First-principles data

CSi₅ (space group Imm2) | PBEsol | energy of formation: 0.12 eV per atom
CsCl-type TlY (space group Pm-3m) | PBEsol | density: 9.329 g/cm³ | mean distance to the nearest neighbour: 3.237 Å | lattice constant a: 3.737 Å | mean distance from the Tl site to its 8 nearest neighbours: 3.237 Å [experiment: a = 3.751 Å (diffraction)]
Al₂Si₂O₇ (space group C2/m) | r2SCAN-L | energy of formation: -2.94 eV per atom [experiment: Al2Si2O7 (metakaolinite): formation enthalpy = -3341 kJ/mol (298 K)]
ZrPt₂S₂Se₄ (space group P3m1) | HSE06+D3(BJ) | volume: 20.0 Å³ per atom
Ru₄Zn₂SnGe (space group P4/mmm) | PBEsol | density of states within about 0.2 eV of the Fermi level: 1.007 states/eV per atom | shear modulus (Hill average): 94.34 GPa | Young's modulus (Hill average): 247.4 GPa | elastic constant C11: 360.0 GPa | elastic constant C12: 119.6 GPa | elastic constant C13: 175.7 GPa
Li₂AuBr (space group Fm-3m) | PET-MAD-S 1.6 (machine-learned potential) | elastic constant C11: 79.10 GPa | elastic constant C12: 6.14 GPa | elastic constant C44: -2.61 GPa
Pt₂CoAl₃ (space group P4/mmm) | optB88-vdW | density of states within about 0.2 eV of the Fermi level: 0.611 states/eV per atom
LaAgZnAl2 (space group Imm2) | BLYP | density of states within about 0.2 eV of the Fermi level: 0.481 states/eV per atom
BaSr2AlO (space group P4/mmm) | SevenNet-0 (machine-learned potential) | lowest optical phonon at the zone centre (negative if imaginary): 60.80 cm⁻¹
Al3NPAs (space group Imm2) | PBEsol on HSE06 bands+SOC (remark: doubtful) | electron mobility at 300 K (normal to the strained plane): 1241 cm²/(V s)
Mo (space group Cccm) | HSE06 | calculated band gap: 0.00 eV [experiment: Mo (phase not stated): band gap = 0 eV (a metal, no gap)]
Cu2AuIn2 (space group P3m1), on the lattice of Ni2AuIn2 | r²SCAN | mean distance to the nearest neighbour: 2.564 Å | mean distance from the Cu site to its 11 nearest neighbours: 2.719 Å
CBiO₃ (space group R-3m) | r2SCAN+D3(BJ) | volume: 13.5 Å³ per atom
MgZn₄S₄Se (space group R3m) | DD-RSH-CAM | calculated smallest direct gap: 3.467 eV
MgZn₄Se₅ (space group I-4m2) | SCAN | hole mass (harmonic mean over directions): 0.336 m_e
B₂NP (space group P-4m2), ε_biax = +0.8% in the (001) plane | HSE06@PBE | calculated band gap: 1.29 eV
Sr4BaZn (space group P4/mmm) | PBEsol | volume: 44.3 Å³ per atom
Ti3Ir2NiZn3 (space group P-62m) | MACE-MPA-0 (machine-learned potential) | volume: 14.6 Å³ per atom
BaCa₃Se₄ (space group P4/mmm) | AM05 | volume: 28.7 Å³ per atom
LaAu₂ZnGa (space group I-4m2), with the lattice vectors of SrAu₂ZnGa | LDA | density of states within about 0.2 eV of the Fermi level: 0.663 states/eV per atom
Cd3AlGa2Sb3Te3 (space group Cm) | r²SCAN | energy of formation: -0.37 eV per atom
BaB2HfO6 (space group R-3), +1% uniaxial strain along [11-20] | LAK | calculated smallest direct gap: 5.525 eV
Hf₂TaSi₆ (space group C222) | AM05 | energy of formation: -0.64 eV per atom
Al₄SeS₅ (space group P1) | r²SCAN | volume: 22.6 Å³ per atom
PbGe₇ (space group P3m1) | GFN1-xTB (tight binding) | density of states within about 0.2 eV of the Fermi level: 0.118 states/eV per atom
CaPd2PSb (space group I4mm) | MACE-MPA-0 (machine-learned potential) | volume: 20.0 Å³ per atom
PbCdSn₂Se₄ (space group C2/m), ε_biax = +3% in the (010) plane | PBEsol | energy relative to the unstrained cell: 12.38 meV/atom | mean in-plane stress, positive in tension: 2.441 GPa
Cu₂CdSnS₂Se₂ (space group C2) | PBEsol (remark: without LO-TO splitting) | top optical phonon: 319 cm⁻¹
MnCu8 (space group I4/mmm) | r²SCAN (remark: not the ground state) | net moment: 0.48 μB per atom
SrLi₂Te₂ (space group I4/mmm) | HSE06 | calculated smallest direct gap: 2.558 eV
Ba₂SeS₂ (space group Cmc2₁) | r2SCAN+D4 | energy of formation: -1.91 eV per atom
Y2GeBrCl (space group C2/m) | rVV10 | volume: 28.0 Å³ per atom